* Ag3 Fr1 P2 Rb2 (space group R-3m): MS0 theoretical E_gap 1.63 eV
* Cu6 Se6 Te1 (space group R-3m): r2SCAN (remark: without LO-TO splitting) highest optical phonon frequency at Γ 203 cm-1
* Ba2 Hf1 O4 (space group Pbam): r2SCAN ΔHf -3.28 eV/atom
* Al1 Ta8 (space group I4/mmm), (001) plane strained biaxially by +1%: PET-OMAD-S (machine-learned potential) atomic volume 17.6 Å^3/atom
* Br3 Cl1 Cu2 K1 Tl1 (space group P1): r2SCAN reciprocal of the direction-averaged inverse hole effective mass 2.007 m_e, highest zone-center phonon frequency of the computed cell 354.7 cm-1, alloy formation enthalpy from the I222 parent compounds KTlCu2Cl4 and KTlCu2Br4 2.104 meV/atom
* Al1 In1 Mg1 O4 (space group R3m): r2SCAN atomic volume 11.1 Å^3/atom
* Al6 Fe1 Hf1 Os2 Ti2 (space group Imm2): HISS alloy formation enthalpy from the Imm2 parent compounds HfTi2Os3Al6 and HfTi2Fe3Al6 -16.39 meV/atom
* Au1 Mg1 Si2 Sr1 (space group I-4m2): LDA atomic volume 19.5 Å^3/atom
* Ag2 Ba2 S4 Sc2 Se1 Te1 (space group Amm2): vdW-DF (remark: doubtful: it includes the strain energy of another functional's geometry) ΔHf -1.56 eV/atom
* CrB-type VB (space group Cmcm): WC theoretical E_gap 0.00 eV [lab value: band gap = 0 eV (metallic, no gap)]
* Cd1 Mg2 Se2 Te1 (space group Cmc21): HSE06 theoretical smallest direct gap 2.778 eV
* Ca2 Cu1 O3 (space group Immm), uniaxially strained by -1% along [100]: PET-OMat-S (machine-learned potential) E_strained − E_unstrained 0.642 meV/atom, longitudinal stress in uniaxial tension (+) or compression (−) -1.632 GPa
* BaCu3In (space group I4mm), on the lattice of BaAg3In: r2SCAN (remark: without LO-TO splitting) highest optical phonon frequency at Γ 129 cm-1
* Be4 Se1 Te3 (space group Amm2), (010) plane strained biaxially by +2%: SCAN+rVV10 atomic volume 22.4 Å^3/atom
* L10 FePt, under 6 GPa: r2SCAN magnetization M 1.77 μB/atom [lab value: FePt (P4/mmm) at ambient pressure: net moment = 1.7 μB/atom]
* Ni7Ge (space group Fm-3m), +3.6% biaxial strain in the (001) plane: PBEsol atomic volume 10.9 Å^3/atom